When cubic ZrRhP (F-43m, #216) is calculated with GW (G0W0 from PBEsol) (remark: doubtful: the step to a band edge, which was taken from another method's bands, may not hold here), the computed minimum vertical band gap is 1.806 eV.
When rhombohedral K4CdN2 (R-3m, #166) is calculated with HSE06 (remark: doubtful: it includes the strain energy of another functional's geometry), the ΔH_f is 0.39 eV atom⁻¹.
We ran mBJ on orthorhombic InS (Pnnm, #58) (remark: doubtful: the result may owe much to the strain of another method's geometry) and found that its computed bandgap is 2.18 eV. In the lab, it shows a band gap of 2.07 eV (β, orthorhombic, indirect).
When monoclinic Cd3Zn3Te5Se (Cm, #8) is calculated with HSE06, the computed minimum vertical band gap is 1.480 eV and the directionally averaged hole effective mass (harmonic mean) is 0.474 m₀.
When tetragonal Ti2WNi (P4/mmm, #123) is calculated with LAK (remark: doubtful: it includes the strain energy of another functional's geometry), the ΔH_f is -0.11 eV atom⁻¹.
We ran OFR2 on hexagonal Ti2Se (P6_3/mmc, #194) and found that its mean atomic volume is 17.2 Å^3/atom. Experiment gives Ti2Se (Pnnm) a volume of 16.46 Å³/atom (diffraction).
When Al4SiC4 (P63mc) is calculated with PET-OMAD-S (machine-learned potential), the lowest Γ-point phonon frequency excluding acoustic modes (imaginary reported as negative) is 78.81 1/cm.
We ran SOGGA on YTi3Al8 (R3m) and found that its computed bandgap is 0.00 eV.